First-principles data

InAl2Sb3 in P3m1 was studied in SevenNet-l3i5 (machine-learned potential), where its volume equals 32.3 Å³/atom.
Sn3SiO8 in P2/m, monoclinic was studied in DFT-PBE, where its volume equals 11.4 Å³/atom.
Within PET-OMat-S (machine-learned potential), MoRu9 in P-6m2 (-1% biaxial strain in the (0001) plane) is found to have a volume of 13.8 Å³/atom.
GaAl5Sb6 in Pm was studied in PET-OMAD-S (machine-learned potential), where its volume equals 29.0 Å³/atom.
Ba2BiNbO6 in Pmm2, orthorhombic was studied in rVV10, where its volume equals 18.0 Å³/atom.
MgAu6Zn in P4/mmm, tetragonal was studied in DFT-r2SCAN, where its volume equals 17.0 Å³/atom.
Pt2Cu2InAl in P-6m2, hexagonal was studied in DFT-PBE, where its volume equals 15.0 Å³/atom.
TaMoPt4Si6 in Pm, monoclinic (+0.8% strain applied along the [001] axis) was studied in MACE-MPA-0 (machine-learned potential), where its volume equals 15.1 Å³/atom.
Within Stillinger-Weber (force field), CdZn5S6 in P3m1 is found to have a volume of 20.6 Å³/atom.
rock-salt ScN in Fm-3m was studied in rev-vdW-DF2, where its volume equals 11.4 Å³/atom. When it is measured, the volume is 10.94 Å³/atom (diffraction).
Within DFT-r2SCAN, hcp nickel is found to have a volume of 10.5 Å³/atom. Measurements on Ni (Fm-3m) find a volume of 10.94 Å³/atom (293 K, diffraction).
anhydrous magnesium chloride in P42/mnm, tetragonal (biaxial ε∥ = +2%, (001) plane) was studied in DFT-PBE, where its volume equals 23.1 Å³/atom. In experiments on unstrained MgCl2 (P-3m1), the volume is 22.68 Å³/atom (diffraction).
Ruddlesden–Popper Sr3Ir2O7 in Ccce, orthorhombic was studied in DFT-PBEsol, where its volume equals 13.0 Å³/atom.
Ag2PdSn in Pm (-1% uniaxial strain along [001]) was studied in MACE-MPA-0 (machine-learned potential), where its volume equals 18.3 Å³/atom.
SrAlP in P4/nmm, tetragonal was studied in DFT-r2SCAN, where its volume equals 27.2 Å³/atom.
Within SevenNet-l3i5 (machine-learned potential), CaPd2PAs in P4mm, tetragonal is found to have a volume of 18.4 Å³/atom.
Within DFT-PBEsol, cubic perovskite lead(II) titanate is found to have a volume of 12.1 Å³/atom. In experiments on PbTiO3 (P4mm), the volume is 12.63 Å³/atom (diffraction).
NiAs-type aluminium arsenide in P63/mmc, hexagonal was studied in PBEsol+D3(BJ), where its volume equals 17.5 Å³/atom. Measurements on AlAs (F-43m) find a volume of 22.67 Å³/atom (diffraction).
Within DFT-r2SCAN, cubic BaTiO3 in Pm-3m is found to have a volume of 12.7 Å³/atom. Measurements on it find a volume of 13.61 Å³/atom (diffraction).
ZnCdSi2O6 in Cm (-0.75% biaxial strain in the (010) plane) was studied in DFT-PBEsol, where its volume equals 9.5 Å³/atom.
delta-MoN in P63mc (+1.5% biaxial strain in the (0001) plane) was studied in DFT-r2SCAN, where its volume equals 10.3 Å³/atom. Measurements on unstrained MoN (P63mc) find a volume of 10.01 Å³/atom (diffraction).
SrSnSb in R3 was studied in PET-OMAD-S (machine-learned potential), where its volume equals 34.5 Å³/atom.
Na2IrO3 in C2/m (+0.75% uniaxial strain along [100]) was studied in DFT-PBE, where its volume equals 11.8 Å³/atom.
Within DFT-r2SCAN, zinc-blende silver monobromide is found to have a volume of 30.4 Å³/atom. Measurements on AgBr (Fm-3m) find a volume of 24.04 Å³/atom (diffraction).
Cd5HgS2Se4 in P3m1, trigonal (biaxial ε∥ = +2.4%, (0001) plane) was studied in DFT-PBE, where its volume equals 29.5 Å³/atom.
TiMoS3Se in P3m1, trigonal (-0.5% strain applied along the [11-20] axis) was studied in PBE+D3(BJ), where its volume equals 18.3 Å³/atom.
MgCdZn2Si2O8 in C2, monoclinic was studied in DFT-r2SCAN, where its volume equals 12.0 Å³/atom.
GeSi7 in P-43m, cubic was studied in DFT-PBE, where its volume equals 20.9 Å³/atom.
SiGe3 in P-4m2, tetragonal was studied in PET-MAD-S 1.6 (machine-learned potential), where its volume equals 22.1 Å³/atom.
Within DFT-r2SCAN, ZrTi3O8 in C222 (+1.6% biaxial strain in the (010) plane) is found to have a volume of 12.3 Å³/atom.
α-elemental iron was studied in DFT-PBE, where its volume equals 11.4 Å³/atom. When it is measured, the volume is 11.70 Å³/atom (8 K, diffraction).
Within PBE+D3(BJ), antifluorite dimagnesium stannide in Fm-3m, cubic is found to have a volume of 25.2 Å³/atom. In experiments on Mg2Sn (Fm-3m), the volume is 25.73 Å³/atom (diffraction).